First-principles data

orthorhombic Cu2WS2Se2 (space group Fmm2); LDA+U; calculated minimum direct energy gap: 1.436 eV
CdZnSSe (space group P3m1); HSE06@PBE; calculated minimum direct energy gap: 1.997 eV [lab value: Cd0.5Zn0.5S0.5Se0.5 (wurtzite, P63mc): band gap 2.43 eV (film, 300 K, optical transmission)]
monoclinic HfGeO4 (space group P2/c), (001) face, 7.4 Å slab; HSEsol; calculated minimum direct energy gap: 4.279 eV
orthorhombic AlNbO4 (space group Pbcn), (010) face, 11.3 Å slab; PBE0; calculated minimum direct energy gap: 5.107 eV
Al3As2Sb (space group P3m1); DFT-HSE06; calculated minimum direct energy gap: 1.506 eV
trigonal In2SeS (space group P3m1), atomically thin sheet, 2-layer stack; PBE+D3(BJ); calculated minimum direct energy gap: 1.244 eV
Pb6S5Se (space group P-3m1), (10-10) surface, 10.9 Å film; DFT-HSE06; calculated minimum direct energy gap: 1.280 eV
HfZrSn2S8 (space group Pm); optB88-vdW; calculated minimum direct energy gap: 1.126 eV